Crystal & Symmetry & System & Functional & Remark & Maximum zone-center phonon frequency (no LO-TO splitting) [1/cm] & experimental value \\
\hline
2H-silicon carbide & - & ε$_{biax}$ = -1.5% in the (0001) plane & rSCAN & without LO-TO splitting & 863 & unstrained SiC (3C (zinc blende), F-43m): highest zone-centre phonon = 797.5 cm⁻¹ (292 K, FTIR reflectance) \\
Al$_{2}$GaInP$_{4}$ & P3m1, #156 & +3% biaxial strain in (0001), no Poisson relaxation & PET-OMat-S (machine-learned potential) & without LO-TO splitting & 412 & - \\
Mn2Co4InAl & R-3m & - & MACE-MPA-0 (machine-learned potential) & without LO-TO splitting & 346 & - \\
WMg$_{2}$GeO$_{6}$ & R3, #146 & - & MACE-MPA-0 (machine-learned potential) & without LO-TO splitting & 780 & - \\
Nb$_{2}$LiKO$_{6}$ & R3, #146 & - & MACE-MPA-0 (machine-learned potential) & without LO-TO splitting & 864 & - \\
SrNaIn2 & Fm-3m & - & PET-OMat-S (machine-learned potential) & without LO-TO splitting & 139 & - \\
Ge$_{3}$Hf$_{3}$N$_{8}$ & R$\bar{3}$m, #166 & - & PBEsol & without LO-TO splitting & 788 & - \\
MoNb$_{2}$ & P$\bar{3}$m1, #164 & - & PET-OMAD-S (machine-learned potential) & without LO-TO splitting & 187 & - \\
HfSrSb$_{2}$Te$_{2}$ & P4mm, #99 & ε$_{biax}$ = -2.25% in the (100) plane & PBEsol & without LO-TO splitting & 162 & - \\
CuIn5S4Se4 & Cmm2 & - & PET-OMat-S+D3(BJ) (machine-learned potential) & without LO-TO splitting & 335 & - \\
In2AlSb3 & I-4m2 & - & PET-OMat-S (machine-learned potential) & without LO-TO splitting & 293 & - \\
GaYN2 & Pmc21 & - & SevenNet-l3i5 (machine-learned potential) & without LO-TO splitting & 615 & - \\
Sc2H3Br3 & R32 & - & PBE+D3(BJ) & without LO-TO splitting & 1478 & - \\
ordered InSb$_{0.25}$As$_{0.75}$ & P$\bar{4}$3m, #215 & ε$_{biax}$ = +2% in the (001) plane & GFN1-xTB (tight binding) & without LO-TO splitting & 218 & - \\
Al$_{2}$GaInN$_{4}$ & P3m1, #156 & - & PBEsol & without LO-TO splitting & 799 & - \\
PbGe & F$\bar{4}$3m, #216 & at the lattice parameters of SnGe & PBE & without LO-TO splitting & 198 & - \\
Y4As3F3 & P2/m & - & SevenNet-0 (machine-learned potential) & without LO-TO splitting & 421 & - \\
rhombohedral CsGeBr3 & R3m & +1% biaxial strain in the (0001) plane & PBE & without LO-TO splitting & 174 & unstrained CsGeBr3 (R3m): highest zone-centre phonon = 160 cm⁻¹ (powder, unpolarised Raman) \\
ZrTiN2 & P-6m2 & +1.5% biaxial strain in the (0001) plane & PET-OMAD-S (machine-learned potential) & without LO-TO splitting & 667 & - \\
Ca3MnO4 & P4/mmm & - & SevenNet-l3i5 (machine-learned potential) & not the ground state; without LO-TO splitting & 489 & - \\
anatase-type SnO2 & I41/amd & - & PBEsol & without LO-TO splitting & 724 & SnO2 (P42/mnm): highest zone-centre phonon = 781 cm⁻¹ (Raman) \\
L10 CoNi & P4/mmm & at 5 GPa & MEAM (force field) & without LO-TO splitting & 322 & - \\
GaIn$_{4}$ScN$_{6}$ & C2/m, #12 & - & PBEsol & without LO-TO splitting & 593 & - \\
wurtzite AlP & P63mc & -1% uniaxial strain along [1-100] & PET-OMAD-S (machine-learned potential) & without LO-TO splitting & 435 & - \\
Ti$_{3}$CN$_{2}$ & P$\bar{3}$m1, #164 & - & MACE-MPA-0 (machine-learned potential) & without LO-TO splitting & 623 & - \\
lithium hydroxide & R3m, #160 & uniaxial strain ∥ [0001]: -4.5% & r2SCAN & without LO-TO splitting & 3728 & unstrained LiOH (P4/nmm): highest zone-centre phonon = 3678 cm⁻¹ (powder, infrared absorption) \\
WO3 & Pm-3m & +0.75% biaxial strain in the (110) plane & PBEsol & without LO-TO splitting & 566 & - \\
ZrHfPb$_{2}$O$_{6}$ & R3m, #160 & - & PBE & without LO-TO splitting & 777 & - \\
cubic perovskite barium titanate & - & uniaxial strain ∥ [110]: -2.4% & PBE & without LO-TO splitting & 475 & unstrained BaTiO3 (P4mm): highest zone-centre phonon = 515 cm⁻¹ (single crystal, Raman) \\
GaInO$_{3}$ & P6$_{3}$/mmc, #194 & - & PBE & without LO-TO splitting & 626 & - \\
MoSSe & P$\bar{6}$m2, #187 & - & PBE+D3(BJ) & without LO-TO splitting & 455 & MoSSe (Janus 2H-type monolayer, P3m1): highest zone-centre phonon = 441 cm⁻¹ (monolayer, 298 K, Raman) \\
PbLa2TiO6 & R-3 & - & PBE & without LO-TO splitting & 618 & - \\